DFT results

Crystal & Space group & Case & Method & Remark & Result & experiment \\
\hline
ordered Sn0.375Si0.625 & No. 160 & +1% isotropic strain within the (0001) plane & DFT (LDA) & doubtful & density of states within about 0.2 eV of the Fermi energy 0.027 states/eV per atom & - \\
CdBr2 & - & isolated sheet & DFT-r2SCAN & - & IP 7.6 eV & - \\
Mg2SnSiN4 & I-4 & +4.5% biaxial strain in the (001) plane, other dimensions held & HSE06@PBE & - & calculated E_gap 2.8 eV & - \\
LaYAl2O6 & R32 & - & DFT (LDA) & doubtful & harmonic mean of the directional hole effective masses 0.980 mₑ & - \\
Al2InSc2N5 & No. 12 & - & DFT-PBE & - & harmonic mean of the directional hole effective masses 0.508 mₑ & - \\
FeSi-type RuGe & - & - & DFT-PBEsol & - & mean atomic volume 14 Å^3/atom & - \\
Mo2WNbS8 & No. 44 & +0.5% isotropic strain within the (010) plane & r²SCAN+D3(BJ) & - & maximum first-shell bond length around sulfur 2.462 Å; lattice strain Δd/d0 of the (010) planes -0.150 % & - \\
Mo3WS3Te5 & No. 6 & - & rev-vdW-DF2 & - & shortest Mo nearest-neighbour distance 2.417 Å; maximum first-shell bond length around molybdenum 2.747 Å & - \\
TlNaO & No. 186 & - & DFT-PBEsol & without LO-TO splitting & highest Γ-point phonon frequency 421 cm⁻¹ & - \\
TaHfSi2 & No. 166 & - & DFT-r2SCAN & - & mean atomic volume 18 Å^3/atom & - \\
SnGeSi4O12 & No. 5 & -1% isotropic strain within the (001) plane & DFT-PBE & doubtful & harmonic mean of the directional hole effective masses 3.123 mₑ & - \\
Zr2Hf2Se3S5 & - & isolated sheet, under an in-plane biaxial strain of +3% & DFT-PBE & - & harmonic mean of the directional hole effective masses 0.231 mₑ; E_strained − E_unstrained 17.51 meV atom⁻¹; mean in-plane stress (σxx + σyy)/2 (negative in compression) 2.314 N/m & - \\
Ba2N & No. 166 & at 1 GPa & PW91 & - & density of states within about 0.2 eV of the Fermi energy 0.649 states/eV per atom; ⟨vF⟩ 2.787 10⁵ m/s & - \\
Zn2Cd4Se3Te3 & No. 8 & under uniaxial strain of -1.2% in the [010] direction & DFT-PBE & - & harmonic mean of the directional hole effective masses 0.148 mₑ; E_strained − E_unstrained 0.721 meV atom⁻¹; axial stress under uniaxial loading (tensile positive) -0.545 GPa & - \\
Mg2PbSeTe2 & No. 44 & - & mBJ & - & electron band mass 0.75 mₑ & - \\
rock-salt VN & Fm-3m & - & DFT-PBE & - & c44 126.7 GPa; Poisson's ratio (Voigt–Reuss–Hill average) 0.284; longitudinal wave speed cL in a polycrystal 9.324 km s⁻¹; polycrystalline shear wave velocity 5.122 km s⁻¹; Debye temperature from elastic constants 823.9 K & Debye temperature = 527 K (NaCl type, 298 K, diffraction, X-ray Debye-Waller factors); VN (Fm-3m): C44 = 133 GPa (film, line-focus acoustic microscopy), Poisson's ratio = 0.256 (film, VRH average of measured elastic constants) \\
SnMn3N & No. 221 & lattice fixed to that of Mn3GaN & revPBE & - & total magnetic moment per atom 0.4 μB/atom & unstrained SnMn3N (perovskite, Pm-3m): saturation moment per atom = 0.396 μB (ferromagnetic, per Mn atom) \\
Nb4FeSi & P4/mcc & - & DFT-PBE & - & total magnetic moment per atom 0.0 μB/atom & - \\
ZrSiO4 & I41/amd & -3% uniaxial strain along [110] & PBE0@PBE & - & calculated E_gap 7.5 eV & unstrained ZrSiO4 (I41/amd): band gap = 7.1 eV (estimate from synchrotron-excited luminescence spectra) \\
CuY3S3TeSe & P-6 & - & DFT-PBE & - & electron band mass 0.99 mₑ & - \\
YLuSi2O7 & C2/m & - & r²SCAN+rVV10 & - & harmonic mean of the directional hole effective masses 2.617 mₑ & - \\
Si2N2O & No. 36 & - & GW (G₀W₀@PBE) & - & calculated lowest direct bandgap 7.088 eV & - \\
Ga6P5As & No. 115 & under uniaxial strain of +0.5% in the [100] direction & DFT-PBEsol & - & harmonic mean of the directional hole effective masses 0.188 mₑ; E_strained − E_unstrained 0.177 meV atom⁻¹; axial stress under uniaxial loading (tensile positive) 0.668 GPa & - \\
Ru11Ni & P-6m2 & - & PET-OMat-S (machine-learned potential) & - & c44 138.7 GPa & - \\
wurtzite InP & No. 186 & - & GW (G₀W₀@LDA) & - & calculated E_gap 1.3 eV & InP (P63mc): band gap = 1.42 eV (nanostructure, 300 K, photoluminescence) \\
Sn3Si & P3m1 & -3% biaxial strain in the (0001) plane & PBE+D3 & - & calculated E_gap 0.0 eV & - \\
Cr2S3O9 & No. 176 & - & DFT-r2SCAN & - & maximum spin magnetic moment on a single atom 2.890 μ_B & - \\
rock-salt SrTe & - & -1.6% isotropic strain within the (001) plane & DFT (LDA) & - & lowest optical-branch frequency at the BZ center (negative for an imaginary mode) 118.9 cm⁻¹ & - \\
BiKO2 & No. 166 & at 5 GPa & DFT-PBE & - & lowest optical-branch frequency at the BZ center (negative for an imaginary mode) 28.67 cm⁻¹ & - \\
FeCoB & No. 46 & +1.6% isotropic strain within the (001) plane & DFT-PBEsol & - & maximum first-shell bond length around boron 2.157 Å; lattice strain Δd/d0 of the (001) planes -1.292 % & - \\
GaIn3Sb2As2 & No. 115 & - & PET-OMAD-S (machine-learned potential) & - & c44 30.79 GPa; Poisson's ratio (Voigt–Reuss–Hill average) 0.294; empirical-model Hv 3.500 GPa; longitudinal wave speed cL in a polycrystal 3.760 km s⁻¹; polycrystalline shear wave velocity 2.032 km s⁻¹; Debye temperature from elastic constants 217.6 K & - \\
Zn5CdO6 & No. 8 & -1.2% isotropic strain within the (100) plane & revPBE & - & calculated lowest direct bandgap 0.553 eV & - \\